We ran PET-OMAD-S (machine-learned potential) on GaVC₂ (gallium vanadium carbide) (P3m1) and found that its lowest Γ-point phonon frequency excluding acoustic modes (imaginary reported as negative) is 81.52 1/cm. When neutral interstitial hydrogen in ScInAlN₃ (scandium indium aluminum nitride) (P3m1) (24-atom host supercell) is calculated with PBE, the maximum host-atom displacement is 0.158 Å. When a sheet of Hf3S5Te (Cm) (1 layer) is calculated with LDA (remark: doubtful), the average DOS within approximately ±0.2 eV of the Fermi level is 0.126 states/eV per atom. When ZnSnO₃ (zinc tin trioxide) (R32) is calculated with HSE06, the theoretical largest energy gap near the Fermi level is 2.972 eV and the theoretical highest occupied to lowest unoccupied eigenvalue gap is 2.972 eV. Measurements on ZnSnO3 (R-3) find a band gap of 3.7 eV (powder, optical absorption). We ran HSE06@PBE on silicon incorporated on the hafnium sublattice (site 1 of 2) in Hf₃ZrO₈ (hafnium zirconium oxide) (I4̄2m) (1 in every 6 substituted) and found that its theoretical largest energy gap near the Fermi level is 6.143 eV and its theoretical highest occupied to lowest unoccupied eigenvalue gap is 6.143 eV. When δ′-Ti2N (I41/amd) is calculated with LDA (remark: doubtful: it includes the strain energy of another functional's geometry), the ΔEf is -1.6 eV atom⁻¹. Experimentally, Ti2N (P42/mnm) has a formation enthalpy of -397.4 kJ/mol (handbook value quoted as experimental). We ran PET-MAD-S 1.6 (machine-learned potential) on ZrPtSi2 (Pmn21) and found that its volume is 16 Å3/atom. We ran PBE on ScAlO₃ (scandium orthoaluminate) (R3c) and found that its compression modulus is 182 GPa. Experimentally, ScAlO3 (Pnma) has a bulk modulus of 218 GPa (isothermal equation of state from diffraction to 5.2 GPa). When Zr3NbMoWN6 (Cm) is calculated with r2SCAN, the volume is 11 Å3/atom. We ran PW91 on the (0001) surface of hcp Cu (P63/mmc) (6.3 Å film) (remark: doubtful) and found that its average DOS within approximately ±0.2 eV of the Fermi level is 0.300 states/eV per atom. When a (100)-oriented surface of In₃Ga₂AlP₆ (indium gallium aluminum phosphide) (C2) (film thickness 18.0 Å) is calculated with r2SCAN, the ionization potential (IP) is 5.6 eV. When calcium incorporated on the lutetium sublattice in GdLuO₃ (gadolinium lutetium oxide) (P3m1) (16.7% Ca substitution) is calculated with PBEsol, the total magnetic moment per cell is 41 μB and the maximum local spin moment is 6.748 μB.